DD-PBE0 run on BaZrN2 (space group No. 129), pressurized to 12 GPa finished: calculated bandgap energy = 1.87 eV; vs measured: BaZrN2 (P4/nmm) at ambient pressure: band gap 1.97 eV (polycrystal, optical absorption edge)
DFT-LDA run on CdV2O6 (space group No. 38), at the lattice parameters of ZnV2O6 finished: calculated bandgap energy = 1.57 eV
GW (G0W0@r²SCAN) run on Cs2CaCd2S4 (space group C2/m) finished: calculated bandgap energy = 3.53 eV
HSE06 hybrid DFT run on K2CaZrS4 (space group No. 10) finished: calculated bandgap energy = 2.08 eV